Simulation summary

crystal; symmetry; system; theory; remark; result; measured
copper gallium sulfide; P3m1; ε_biax = +2% in the (0001) plane; PET-OMat-S (machine-learned potential); -; "energy relative to the unstrained cell 7.003 meV/atom; mean in-plane stress, positive in tension 2.770 GPa"; -
Ir2PtPdSi4; Pm; ε_biax = -0.8% in the (001) plane; DFT-r2SCAN; -; "lattice constant a 5.422 Å; lattice constant b 3.498 Å; lattice constant c 6.108 Å; density 11.44 g/cm³; mean distance to the nearest neighbour 2.406 Å; shortest distance from Pt to its first shell of neighbours 2.437 Å"; -
silica; I41/amd; -; SevenNet-0 (machine-learned potential); -; energy relative to the C2 structure 226.6 meV/atom; -
Mn2Co3Ni3; P-4m2; -; MACE-MPA-0 (machine-learned potential); -; volume 11.4 Å³ per atom; -
Mo4Te3S5; Cm; ε_biax = -1% in the (100) plane; PET-OMat-S+D3(BJ) (machine-learned potential); -; "energy relative to the unstrained cell 2.709 meV/atom; mean in-plane stress, positive in tension -2.183 GPa"; -
FeNi2; I4/mmm; -; SevenNet-l3i5 (machine-learned potential); -; energy of formation -0.06 eV per atom; -
HZO; P21; ε_biax = -1.2% in the (001) plane; DFT-PBEsol; -; "lattice constant a 4.974 Å; lattice constant b 4.995 Å; lattice constant c 5.285 Å; density 8.441 g/cm³; mean distance to the nearest neighbour 2.053 Å; shortest distance from Hf to its first shell of neighbours 2.022 Å"; -
HfZr4C2N3; Cm; -; PET-MAD-S 1.6 (machine-learned potential); -; bulk modulus 213 GPa; -
Li4NiF7; F-43m; -; DFT-PBE; -; energy of formation -2.48 eV per atom; -
Hf3Zr3Ti2O16; C2; -0.5% biaxial strain in the (010) plane; DFT-PBE; -; "energy relative to the unstrained cell 0.706 meV/atom; mean in-plane stress, positive in tension -1.755 GPa"; -
WMoSe4; -; isolated sheet, in-plane εxx = εyy = +0.8%; DFT-PBE; -; ionization potential 5.24 eV; -
indium antimonide; -; -; DFT-HSE06; doubtful: the gap is so narrow that the bands may be crossed or inverted; computed band gap 0.12 eV; band gap = 0.17 eV (sphalerite, 300 K, direct)
barium chloride; P-62m; -1% strain applied along the [11-20] axis; SevenNet-l3i5+D3(BJ) (machine-learned potential); -; "energy relative to the unstrained cell 0.316 meV/atom; uniaxial stress, positive in tension -0.350 GPa"; -
CdSnO2; P4mm; -; rev-vdW-DF2; -; energy of formation -1.12 eV per atom; -
AlBP2; Cm; -; DFT-PBE; -; volume 17.6 Å³ per atom; -
ScNbH2; Pmmm; +2.4% strain applied along the [100] axis; DFT-r2SCAN; -; volume 11.8 Å³ per atom; -
carbon; -; isolated sheet, in-plane εxx = εyy = -1.6%; DFT-r2SCAN; doubtful; work function 4.13 eV; -
Ge3Si3N8; C2; -; DFT-PBE; -; mean electron mass 0.40 electron masses; -
YScTa2O8; P2; -; HSEsol; -; computed band gap 5.73 eV; -
α′-NaV2O5; -; initial space group Pmmn; r2SCAN+rVV10; -; net moment 0.12 μB per atom; -
InNbP2Cl2; P2/m; cell parameters taken from InNbP2Br2; vdW-DF-C09; doubtful; density of states within about 0.2 eV of the Fermi level 0.470 states/eV per atom; -
Cd2ZnSe3; I-4m2; -; PBE0@PBE; -; computed band gap 2.16 eV; Cd2ZnSe3 (alloy, P63mc): band gap = 1.99 eV (295 K, photoluminescence)
Ta2Nb2Mo2C3; C2/m; ε_biax = +1.5% in the (001) plane; DFT-PBEsol; -; volume 13.5 Å³ per atom; -
LiMg2Pt; Fm-3m; -; PET-OMAD-S (machine-learned potential); -; energy of formation -0.60 eV per atom; -
Ti2VS4Se2; -; sheet, on the lattice of Hf2VS4Se2; DFT-PBE; -; "mean distance to the nearest neighbour 2.435 Å; height between the outermost atoms 2.868 Å; mean distance from the Ti site to its 6 nearest neighbours 2.519 Å"; -
GaAl3AsSb3; Cm; ε_biax = -2% in the (100) plane; PBE+D3(BJ); -; hole mass (harmonic mean over directions) 0.160 m_e; -
Na2CuF4; P21/c; +1.5% biaxial strain in the (100) plane; PBE+D3; doubtful; hole mass (harmonic mean over directions) 9.076 m_e; -
Y3Sc2In3N8; Cm; (010) plane strained biaxially by +3%, remaining dimensions unchanged; DFT-r2SCAN; -; "energy relative to the unstrained cell 29.30 meV/atom; mean in-plane stress, positive in tension 11.49 GPa"; -
TiMoCo4; P-6m2; -; DFT-PBE; -; computed band gap 0.00 eV; -
SnGeSi14; P-42m; -; PET-OMAD-S (machine-learned potential); -; bulk modulus 82 GPa; -
Ti3ReS4Se4; P-6m2; -; DFT (LDA); -; density of states within about 0.4 eV of the Fermi level 0.486 states/eV per atom; -
ZrBeSi; P63/mmc; ε_biax = -1% in the (11-20) plane; LDA (VWN); -; computed band gap 0.00 eV; -